{"formula": "tungsten diselenide (WSe₂)", "case": "2D sheet", "xc": "HSE", "computed lowest direct bandgap [eV]": 2.217}
{"formula": "LuYOsZn", "sg": "F-43m", "xc": "GGA-PBEsol", "frequency of the lowest Γ-point optical mode (negative values denote imaginary frequencies) [cm^-1]": 96.41}
{"formula": "δ-hafnium nitride", "case": "ε_biax = +2.4% in the (111) plane", "experiment": "unstrained HfN (Fm-3m): volume 11.53 Å³/atom (diffraction)", "xc": "GGA-PBE", "volume per atom [Å^3/atom]": 11.8}
{"formula": "PbZnSeTe", "sg": "R3m", "xc": "MACE-MPA-0 (machine-learned potential)", "remark": "doubtful: the cell is unstable against strain in DFT", "single-crystal elastic constant C11 [GPa]": 45.13, "single-crystal elastic constant C12 [GPa]": 24.06, "single-crystal elastic constant C13 [GPa]": 22.87, "single-crystal elastic constant C33 [GPa]": 65.08, "single-crystal elastic constant C44 [GPa]": -5.41}